DFT (PBE) run on Co₂NiSi₆ (P3̄m1), (0001)-plane biaxial strain: -3.6%, cell clamped out of plane finished: calculated band gap = 0.00 eV
r2SCAN meta-GGA run on anatase-type SnO2 (I41/amd), +2.4% biaxial strain in the (001) plane, other dimensions held finished: hole mass (harmonic mean over directions) = 2.978 m_e, energy relative to the unstrained cell = 17.85 meV/atom, mean in-plane stress, positive in tension = 8.135 GPa
r2SCAN+D3(BJ) run on YTaO₄ (P4̄m2) finished: formation energy = -3.37 eV/atom; vs observed: YTaO4 (M' monoclinic, P2/c): formation enthalpy = -2067 kJ/mol, or -3.571 eV/atom (powder, 298 K, oxide melt solution calorimetry with literature oxide enthalpies)
MACE-MPA-0+D3(BJ) (machine-learned potential) run on CdSnGe₂O₇ (C2), biaxially strained by -1.6% in the (001) plane finished: energy relative to the unstrained cell = 3.191 meV/atom, mean in-plane stress, positive in tension = -2.471 GPa
r2SCAN meta-GGA run on ScAu₂FeO₄ (C2/m), biaxially strained by -0.5% in the (001) plane finished: net magnetic moment = 0.00 μB/atom
r2SCAN meta-GGA run on matlockite-type BaFCl finished: hole mass (harmonic mean over directions) = 1.605 m_e
DFT (PBE) run on MoCrGe₂S₂ (P2/m) (remark: not the ground state; doubtful: it includes the strain energy of another functional's geometry) finished: formation energy = -0.09 eV/atom
r2SCAN meta-GGA run on CdZn₃S₃Se (Cm), (001)-plane biaxial strain: +1.6%, cell clamped out of plane finished: energy relative to the unstrained cell = 5.259 meV/atom, mean in-plane stress, positive in tension = 2.334 GPa
DFT (PBEsol) run on MnFeNi₆ (P4/mmm), biaxially strained by -0.75% in the (110) plane finished: density of states within about 0.4 eV of the Fermi level = 0.903 states/eV per atom, spin polarisation near the Fermi level = -18.50 %, largest spin moment on one atom = 3.151 μB, energy relative to the unstrained cell = 1.775 meV/atom, mean in-plane stress, positive in tension = -3.272 GPa
HSE06 hybrid DFT run on SnZnO₂ (Pm), at 2 gigapascals (remark: doubtful: the step to a band edge, which was taken from another method's bands, may not hold here) finished: calculated smallest direct gap = 1.056 eV
PET-OMat-S (machine-learned potential) run on NdLaAl₂Si₂ (Imm2) finished: shear modulus (Hill average) = 52.99 GPa, Young's modulus (Hill average) = 130.3 GPa, Poisson's ratio (Hill average) = 0.230, longitudinal speed of sound in a polycrystal = 5.567 km/s, transverse speed of sound in a polycrystal = 3.299 km/s, elastic Debye temperature = 386.1 K
RPBE+D3 run on AlBN₂ (P4̄m2) finished: mean electron effective mass = 0.42 m_e